Compound; Space group; System; Functional; Remark; Result; experiment
BaCrS2; P4/nmm; -; TM; -; calculated electronic band gap 0.00 eV; -
Fe2 Ga4 Ni1 Y1; R-3m, #166; -; PBEsol; -; "transverse sound velocity vt of the polycrystalline aggregate 2.851 km s⁻¹; Debye temperature ΘD from the average sound velocity 387.0 K"; -
Hf4 N3; R-3m, #166; +1.5% biaxial strain in the (0001) plane; r²SCAN; -; "lattice constant a 3.251 Å; c-axis lattice parameter 30.73 Å; calculated density 13.38 g/cm³; nearest-neighbor distance averaged over all atoms 2.260 Å; shortest N–neighbor distance in the first coordination shell 2.234 Å; maximum first-shell bond length around nitrogen 2.300 Å"; unstrained Hf4 N3 (rhombohedral, R-3m): a = 3.214, c = 31.16 Å
C4H5N3O2; P1, #1; -; r2SCAN+rVV10; -; mean atomic volume 9.1 Å³ per atom; volume 9.69 Å³/atom (105 K, diffraction)
Hf2 Ru1 Ti1; P4/mmm, #123; -; PBEsol; -; formation energy from the elements -0.33 eV/atom; -
As1 In6 P4 Sb1; C222, #21; -; PBEsol; -; mean atomic volume 27.2 Å³ per atom; -
Al3 P4 S12 Sc1 Se4; P1, #1; -; r²SCAN; -; mean atomic volume 24.1 Å³ per atom; -
Ga2 Ir3 Zr1; P4/mmm, #123; at 5 GPa; r²SCAN; -; "D(E) averaged from about 0.2 eV below to about 0.2 eV above EF 0.295 states/eV per atom; G_Hill 100.2 GPa; E_VRH 266.2 GPa; single-crystal elastic constant C13 199.6 GPa; single-crystal elastic constant C33 406.1 GPa; single-crystal elastic constant C44 100.3 GPa"; -
Mg1 Pb2 S5 Sn2; R-3m, #166; -; PET-OMAD-S (machine-learned potential); without LO-TO splitting; maximum zone-center phonon frequency (no LO-TO splitting) 281 cm^-1; -
Bi1 Sc1 Zr1; I4/mmm, #139; -; optPBE-vdW; -; calculated electronic band gap 0.00 eV; -
Mo4 Ti1; I4/m, #87; -; HSE06; -; calculated electronic band gap 0.00 eV; -
Cd1 Pb3 S4; R-3m, #166; -; PBEsol; -; mean atomic volume 24.1 Å³ per atom; -